Relaxed structures from a DFT study of interstitial Ru in AlN (P63mc)

They can include metastable forms, forms that only their symmetry keeps from distorting, and reference structures, such as a clean host or a free molecule. Many lattices were held, and may come from another functional.

A supercell with the defect (36 Al, 36 N and 1 Ru atoms, charge +2), relaxed in r2SCAN:
73
Lattice="9.3154 0 0 4.6577 8.0673 0 0 0 9.952" pbc="T T T"
Al 4.661 4.48 0.016
Al 10.865 4.48 0.016
Al 12.42 7.175 0.016
N 6.311 1.85 1.832
N 9.21 1.85 1.832
N 7.76 4.361 1.832
N 3.103 1.775 1.944
N 4.66 4.477 1.92
N 10.861 4.477 1.92
N 6.222 7.177 1.944
N 9.299 7.177 1.944
N 12.418 7.174 1.92
Al 1.347 1.015 2.36
Al 4.863 1.015 2.36
Al 7.762 6.037 2.36
Al 7.762 0.892 2.499
Al 3.105 3.606 2.527
Al 6.206 3.587 2.5
Al 9.319 3.587 2.5
Al 4.639 6.264 2.527
Al 10.885 6.264 2.527
Ru 3.105 0 3.257
N 1.538 0.908 4.394
N 4.677 0.908 4.394
N 7.765 0.898 4.39
N 3.107 3.598 4.411
N 6.212 3.588 4.391
N 9.318 3.588 4.391
N 4.651 6.271 4.411
N 7.765 6.257 4.394
N 10.88 6.271 4.411
Al 6.227 1.803 4.997
Al 9.298 1.803 4.997
Al 4.656 4.483 5.005
Al 7.763 4.462 4.997
Al 10.87 4.483 5.005
Al 12.421 7.169 5.005
Al 3.105 1.861 5.067
Al 6.151 7.137 5.067
Al 9.375 7.137 5.067
N 3.103 1.792 6.927
N 6.202 1.787 6.88
N 9.318 1.787 6.88
N 4.649 4.483 6.894
N 7.76 4.486 6.88
N 10.872 4.483 6.894
N 6.207 7.168 6.927
N 9.314 7.168 6.927
N 12.418 7.161 6.894
Al 1.546 0.9 7.497
Al 4.663 0.9 7.497
Al 7.762 0.886 7.455
Al 3.105 3.598 7.504
Al 6.202 3.59 7.455
Al 9.323 3.59 7.455
Al 4.647 6.268 7.504
Al 7.762 6.267 7.498
Al 10.878 6.268 7.504
N 7.765 0.886 9.339
N 6.201 3.594 9.339
N 9.329 3.594 9.339
N 1.548 0.902 9.406
N 4.666 0.902 9.406
N 3.107 3.585 9.404
N 4.662 6.278 9.404
N 7.765 6.269 9.406
N 10.868 6.278 9.404
Al 3.105 1.793 9.948
Al 6.243 1.812 9.891
Al 9.283 1.812 9.891
Al 7.763 4.444 9.891
Al 6.211 7.171 9.948
Al 9.315 7.171 9.948

A supercell with the defect (96 Al, 96 N and 1 Ru atoms, charge +2), relaxed in r2SCAN:
193
Lattice="12.4205 0 0 6.2102 10.7565 0 0 0 14.928" pbc="T T T"
Al 4.661 4.486 0.002
Al 13.969 4.486 0.002
Al 6.208 7.166 0.002
Al 12.423 7.166 0.002
Al 15.526 7.171 0.007
Al 13.979 9.861 0.002
Al 17.073 9.861 0.002
N 6.34 1.868 1.835
N 12.29 1.869 1.836
N 9.316 7.02 1.836
N 3.105 1.779 1.937
N 9.315 1.8 1.891
N 4.66 4.476 1.908
N 7.768 4.478 1.89
N 10.862 4.478 1.89
N 13.97 4.476 1.908
N 6.216 7.171 1.908
N 12.414 7.171 1.909
N 15.525 7.171 1.909
N 7.774 9.867 1.938
N 10.856 9.867 1.937
N 13.969 9.865 1.908
N 17.081 9.865 1.908
Al 1.329 1.026 2.359
Al 4.881 1.026 2.359
Al 9.316 8.705 2.359
Al 7.811 0.897 2.494
Al 10.82 0.897 2.494
Al 3.105 3.615 2.519
Al 6.235 3.627 2.494
Al 9.315 3.586 2.486
Al 12.396 3.627 2.494
Al 7.739 6.233 2.494
Al 10.892 6.232 2.494
Al 4.654 6.277 2.496
Al 13.977 6.277 2.496
Al 6.185 8.949 2.52
Al 12.446 8.949 2.519
Al 15.526 8.96 2.496
Ru 3.105 0 3.238
N 1.532 0.908 4.38
N 4.678 0.908 4.379
N 7.764 0.896 4.389
N 10.867 0.896 4.389
N 3.105 3.602 4.406
N 6.211 3.587 4.389
N 9.316 3.586 4.388
N 12.42 3.587 4.389
N 4.658 6.275 4.393
N 7.762 6.274 4.389
N 10.869 6.274 4.389
N 13.973 6.275 4.393
N 9.315 8.94 4.381
N 6.196 8.955 4.406
N 12.435 8.955 4.406
N 15.526 8.964 4.393
Al 6.237 1.808 4.997
Al 9.315 1.798 4.992
Al 12.393 1.809 4.997
Al 4.665 4.494 4.997
Al 7.767 4.479 4.992
Al 10.863 4.479 4.992
Al 13.966 4.494 4.998
Al 9.315 7.139 4.997
Al 6.203 7.159 4.998
Al 12.427 7.158 4.998
Al 15.525 7.171 4.991
Al 13.987 9.86 4.997
Al 17.064 9.86 4.998
Al 3.105 1.864 5.055
Al 7.701 9.824 5.056
Al 10.929 9.824 5.056
N 3.104 1.792 6.91
N 6.205 1.789 6.881
N 9.315 1.791 6.884
N 12.425 1.789 6.882
N 4.657 4.48 6.889
N 7.761 4.482 6.884
N 10.868 4.482 6.884
N 13.972 4.48 6.889
N 6.211 7.171 6.889
N 9.315 7.176 6.882
N 12.419 7.171 6.889
N 15.525 7.17 6.885
N 7.763 9.86 6.91
N 10.867 9.86 6.91
N 13.971 9.86 6.889
N 17.078 9.86 6.889
Al 1.547 0.899 7.506
Al 4.663 0.899 7.506
Al 7.764 0.895 7.483
Al 10.866 0.895 7.484
Al 3.105 3.598 7.499
Al 6.21 3.588 7.483
Al 9.315 3.585 7.476
Al 12.421 3.588 7.484
Al 4.656 6.276 7.483
Al 7.761 6.274 7.484
Al 10.87 6.274 7.484
Al 13.975 6.276 7.483
Al 6.199 8.957 7.499
Al 9.315 8.957 7.506
Al 12.431 8.957 7.499
Al 15.525 8.961 7.483
N 1.554 0.896 9.394
N 4.657 0.896 9.394
N 7.76 0.896 9.377
N 10.871 0.896 9.377
N 3.106 3.584 9.386
N 6.209 3.584 9.377
N 9.316 3.586 9.366
N 12.423 3.584 9.377
N 4.658 6.275 9.376
N 7.764 6.278 9.377
N 10.867 6.278 9.377
N 13.974 6.275 9.376
N 6.212 8.965 9.387
N 9.316 8.965 9.394
N 12.419 8.965 9.386
N 15.526 8.964 9.376
Al 3.105 1.795 9.983
Al 6.213 1.794 9.973
Al 9.315 1.795 9.956
Al 12.418 1.794 9.973
Al 4.657 4.485 9.968
Al 7.765 4.481 9.956
Al 10.866 4.481 9.956
Al 13.973 4.485 9.968
Al 6.207 7.17 9.968
Al 9.315 7.168 9.973
Al 12.423 7.17 9.968
Al 15.526 7.171 9.968
Al 7.761 9.859 9.983
Al 10.87 9.859 9.983
Al 13.975 9.858 9.968
Al 17.076 9.858 9.968
N 9.315 1.794 11.849
N 7.764 4.481 11.849
N 10.866 4.481 11.849
N 3.105 1.791 11.888
N 6.21 1.792 11.873
N 12.42 1.792 11.873
N 4.653 4.484 11.864
N 13.977 4.484 11.864
N 6.206 7.173 11.864
N 9.315 7.17 11.874
N 12.424 7.173 11.864
N 15.525 7.171 11.865
N 7.764 9.86 11.888
N 10.866 9.86 11.888
N 13.973 9.855 11.864
N 17.078 9.855 11.864
Al 7.773 0.892 12.432
Al 10.858 0.892 12.432
Al 6.211 3.596 12.432
Al 9.315 3.586 12.434
Al 12.42 3.596 12.432
Al 4.655 6.276 12.45
Al 7.754 6.269 12.432
Al 10.877 6.269 12.432
Al 13.976 6.276 12.45
Al 15.526 8.961 12.45
Al 1.548 0.899 12.455
Al 4.662 0.899 12.455
Al 3.105 3.591 12.453
Al 6.205 8.961 12.453
Al 9.315 8.958 12.455
Al 12.426 8.961 12.453
N 7.778 0.888 14.327
N 10.854 0.888 14.327
N 6.211 3.603 14.326
N 9.316 3.586 14.337
N 12.421 3.603 14.327
N 7.749 6.267 14.327
N 10.883 6.267 14.327
N 1.542 0.903 14.381
N 4.67 0.903 14.381
N 3.106 3.581 14.366
N 4.656 6.276 14.352
N 13.975 6.276 14.353
N 6.215 8.966 14.366
N 9.316 8.951 14.381
N 12.417 8.966 14.366
N 15.526 8.962 14.352
Al 3.105 1.795 14.914
Al 6.257 1.82 14.865
Al 9.315 1.795 14.917
Al 12.374 1.82 14.866
Al 7.765 4.481 14.917
Al 10.866 4.481 14.917
Al 9.316 7.117 14.865
Al 7.761 9.859 14.914
Al 10.87 9.859 14.914

A supercell with the defect (36 Al, 36 N and 1 Ru atoms, charge +2), relaxed in HSE06 with r2SCAN's correction to the forces for the k-mesh:
73
Lattice="9.3133 0 0 4.6567 8.0656 0 0 0 9.9491" pbc="T T T"
Al 4.66 4.479 0.016
Al 10.862 4.479 0.016
Al 6.209 7.17 -0.001
Al 12.418 7.173 0.016
N 6.309 1.849 1.831
N 9.208 1.849 1.831
N 7.758 4.36 1.831
N 3.102 1.768 1.949
N 4.659 4.476 1.92
N 10.858 4.476 1.92
N 6.226 7.178 1.949
N 9.292 7.178 1.949
N 12.415 7.173 1.92
Al 1.345 1.015 2.358
Al 4.863 1.015 2.358
Al 7.761 6.034 2.358
Al 7.761 0.891 2.499
Al 3.104 3.603 2.526
Al 6.205 3.587 2.499
Al 9.317 3.587 2.499
Al 4.64 6.264 2.526
Al 10.881 6.264 2.526
Ru 3.104 0 3.25
N 1.545 0.904 4.388
N 4.669 0.904 4.388
N 7.763 0.898 4.389
N 3.107 3.597 4.41
N 6.211 3.587 4.39
N 9.316 3.587 4.389
N 4.65 6.27 4.41
N 7.764 6.264 4.388
N 10.877 6.27 4.41
Al 6.223 1.801 4.993
Al 9.299 1.8 4.993
Al 4.655 4.482 5.003
Al 7.761 4.465 4.994
Al 10.868 4.482 5.003
Al 12.418 7.167 5.003
Al 3.104 1.861 5.066
Al 6.149 7.135 5.066
Al 9.373 7.135 5.066
N 3.102 1.791 6.926
N 6.2 1.786 6.876
N 9.317 1.786 6.876
N 4.647 4.483 6.892
N 7.758 4.486 6.876
N 10.87 4.482 6.892
N 6.205 7.166 6.926
N 9.312 7.166 6.926
N 12.415 7.159 6.892
Al 1.546 0.899 7.496
Al 4.662 0.899 7.496
Al 7.761 0.886 7.451
Al 3.104 3.597 7.502
Al 6.2 3.589 7.451
Al 9.321 3.589 7.451
Al 4.646 6.267 7.502
Al 7.761 6.266 7.496
Al 10.876 6.267 7.502
N 7.763 0.886 9.335
N 6.2 3.593 9.335
N 9.327 3.593 9.335
N 1.548 0.902 9.405
N 4.665 0.902 9.405
N 3.107 3.584 9.403
N 4.662 6.277 9.403
N 7.763 6.268 9.405
N 10.865 6.277 9.403
Al 3.104 1.792 9.948
Al 6.242 1.812 9.887
Al 9.28 1.812 9.887
Al 7.761 4.442 9.887
Al 9.313 7.17 9.948

A supercell with the defect (36 Al, 36 N and 1 Ru atoms, charge +2), relaxed in PBEsol with r2SCAN's correction to the forces for the k-mesh:
73
Lattice="9.3391 0 0 4.6695 8.0879 0 0 0 9.9644" pbc="T T T"
Al 3.113 1.795 0.003
Al 4.674 4.491 0.015
Al 10.892 4.491 0.015
Al 6.228 7.191 0.003
Al 9.337 7.191 0.003
Al 12.452 7.194 0.015
N 6.333 1.858 1.828
N 9.227 1.859 1.829
N 7.78 4.364 1.829
N 4.671 4.488 1.924
N 10.889 4.489 1.924
N 12.45 7.192 1.923
N 3.11 1.768 1.961
N 6.246 7.2 1.961
N 9.313 7.2 1.961
Al 1.345 1.02 2.362
Al 4.88 1.021 2.361
Al 7.782 6.046 2.362
Al 7.782 0.893 2.502
Al 3.113 3.612 2.531
Al 6.221 3.597 2.503
Al 9.344 3.597 2.503
Al 4.654 6.281 2.532
Al 10.911 6.282 2.531
Ru 3.113 0 3.265
N 1.545 0.908 4.388
N 4.685 0.909 4.388
N 7.785 0.9 4.397
N 3.115 3.608 4.419
N 6.228 3.597 4.397
N 9.342 3.597 4.398
N 4.662 6.287 4.419
N 7.785 6.277 4.388
N 10.908 6.287 4.418
Al 6.24 1.805 4.999
Al 9.325 1.805 4.999
Al 4.667 4.495 5.011
Al 7.783 4.477 4.999
Al 10.898 4.495 5.012
Al 12.452 7.187 5.011
Al 3.113 1.864 5.069
Al 6.169 7.156 5.069
Al 9.396 7.156 5.069
N 3.11 1.794 6.936
N 6.216 1.791 6.887
N 9.343 1.79 6.887
N 4.659 4.495 6.905
N 7.78 4.499 6.887
N 10.9 4.495 6.905
N 6.223 7.187 6.936
N 9.336 7.187 6.936
N 12.449 7.178 6.905
Al 1.551 0.901 7.508
Al 4.674 0.901 7.507
Al 7.782 0.888 7.459
Al 3.112 3.605 7.514
Al 6.217 3.599 7.459
Al 9.347 3.599 7.459
Al 4.66 6.285 7.514
Al 7.782 6.284 7.508
Al 10.904 6.285 7.514
N 7.785 0.887 9.347
N 6.216 3.604 9.347
N 9.354 3.604 9.347
N 1.553 0.904 9.422
N 4.678 0.905 9.422
N 3.116 3.592 9.421
N 4.677 6.295 9.421
N 7.785 6.286 9.422
N 10.894 6.296 9.421
Al 6.261 1.817 9.898
Al 9.305 1.818 9.898
Al 7.783 4.454 9.898
